Calculated properties

| crystal | space group | case | measured | method | result |
|---|---|---|---|---|---|
| kotulskite (PdTe) | P6_3/mmc | - | - | DFT-r2SCAN | density of states within about 0.2 eV of the Fermi level 0.471 states/eV per atom; mean Fermi velocity 5.934 10⁵ m/s; Drude plasma energy (along c) 6.558 eV; resistivity times mean free path, ρλ (mean over directions) 10.55 10⁻¹⁶ Ω m²; resistivity times mean free path, ρλ (in the basal plane) 13.32 10⁻¹⁶ Ω m²; resistivity times mean free path, ρλ (along c) 7.446 10⁻¹⁶ Ω m² |
| AuAg | P4/mmm | - | - | DFT-PBEsol | density of states within about 0.2 eV of the Fermi level 0.231 states/eV per atom; mean Fermi velocity 12.00 10⁵ m/s; shear modulus (Hill average) 35.43 GPa; Young's modulus (Hill average) 98.45 GPa; Poisson's ratio (Hill average) 0.389; longitudinal speed of sound in a polycrystal 3.598 km/s |
| omega-Ti | - | external pressure of 4 GPa | Ti (P63/mmc) at ambient pressure: plasma energy 2.52 eV (Drude fit by eye to infrared optical constants) | DFT-PBEsol | density of states within about 0.2 eV of the Fermi level 0.945 states/eV per atom; mean Fermi velocity 2.404 10⁵ m/s; Drude plasma energy (mean over directions) 3.490 eV; Drude plasma energy (in the basal plane) 3.478 eV; Drude plasma energy (along c) 3.516 eV; resistivity times mean free path, ρλ (mean over directions) 12.69 10⁻¹⁶ Ω m² |
| C15 TaV2 | Fd-3m | (001) in-plane biaxial strain of +3% | - | DFT (LDA) | density of states within about 0.2 eV of the Fermi level 1.145 states/eV per atom; energy relative to the unstrained cell 16.64 meV/atom; mean in-plane stress, positive in tension 6.747 GPa |
| Zr2InN MAX phase | - | - | - | DFT-PBE | density of states within about 0.2 eV of the Fermi level 0.417 states/eV per atom |
| L12 AuCu3 | Pm-3m | - | C11 190.7 GPa (fcc, single crystal, ordered), C12 135 GPa (L1_2, single crystal, 298 K), C44 66.3 GPa (single crystal); AuCu3 (fcc, Fm-3m): Young's modulus 114.74 GPa (polycrystal) | DFT-PBEsol | density of states within about 0.2 eV of the Fermi level 0.281 states/eV per atom; shear modulus (Hill average) 57.15 GPa; Young's modulus (Hill average) 154.6 GPa; elastic constant C11 219.7 GPa; elastic constant C12 152.8 GPa; elastic constant C44 81.83 GPa |
| bcc V | - | external pressure of 6 GPa | - | DFT-r2SCAN | density of states within about 0.2 eV of the Fermi level 1.669 states/eV per atom; mean Fermi velocity 4.170 10⁵ m/s |
| TiPd2Sn | Fm-3m | fixed TiNi2Sn cell | - | r²SCAN+rVV10 | density of states within about 0.2 eV of the Fermi level 0.519 states/eV per atom; mean Fermi velocity 3.916 10⁵ m/s |